GGA-PBEsol gives orthorhombic VTaO4 (#65) (pressure: 5 GPa) a cell length a of 6.514 Å, a cell length b of 6.603 Å, a unit cell dimension c of 2.977 Å, a calculated density of 7.676 g/cc, an average nearest-neighbor distance of 1.971 Å and a shortest center-to-vertex distance in the Ta coordination polyhedron of 1.973 Å. GGA-PBEsol predicts that a 2D slab of ordered MoSe0.5S1.5 (uniaxial strain of +1.2% parallel to the shortest primitive vector) has an in-plane strain perpendicular to the loading direction of -0.276 %. PET-OMat-S (machine-learned potential) predicts that PbSrZr2O6 (P4/mmm) (at 3 GPa) has a volume per atom of 14.3 Å³ per atom. AM05 gives Ba2PCl (R-3m) (+3% biaxial strain in the (10-10) plane) a computed electronic band gap of 1.51 eV. GGA-PBE gives rhombohedral In3ScO6 (#148) (R-3 ordering, 50% unlike pairs) (remark: doubtful) a hole effective mass (harmonic mean over directions) of 2.068 m_0. GGA-PBE gives trigonal Cd3HgS3Se (#156) a bulk modulus of 50 GPa. LDA predicts that monoclinic ordered Zr0.5Ti0.5Cl4 (#3) (remark: doubtful: it includes the strain energy of another functional's geometry) has a formation enthalpy of -1.90 eV per atom. HSE06@PBE gives a 2D slab of BiSb3Te6 a computed lowest direct band-gap energy E_dir of 1.364 eV. PBE+D3(BJ) gives AuBiH4 (Cmmm) (at 6 GPa) a N(E) within ~0.2 eV of EF of 0.207 states/eV per atom. MACE-MPA-0 (machine-learned potential) predicts that zinc-blende Si0.5Ge0.5 ((001)-plane biaxial strain: +0.5%) (remark: without LO-TO splitting) has a highest-frequency Γ mode without LO–TO splitting of 313 cm^-1. Experimentally, Si0.5Ge0.5 (diamond-type random alloy, Fd-3m) has a highest zone-centre phonon of 490 cm⁻¹ (film, 300 K, Raman scattering). PET-OMat-S (machine-learned potential) predicts that trigonal InGaPSb (#156) (+1% equibiaxial strain in (0001), other strain components zero) has a strain energy Es of 2.103 meV/atom and an average in-plane stress (tensile positive) of 1.181 GPa. MACE-MPA-0+D3(BJ) (machine-learned potential) predicts that orthorhombic Ca3SiSe (#74) has a volume per atom of 29.3 Å³ per atom.